Computed values

| formula | space group | method | highest energy above the Pourbaix hull per Mn atom at pH 14 for potentials from 0.6 to 1.5 V [eV] |
|---|---|---|---|
| Mn3Zn2O8 | R-3m, No. 166 | derived from a Pourbaix diagram (r2SCAN+U, with tabulated energies of ions and oxides) | 0.98 |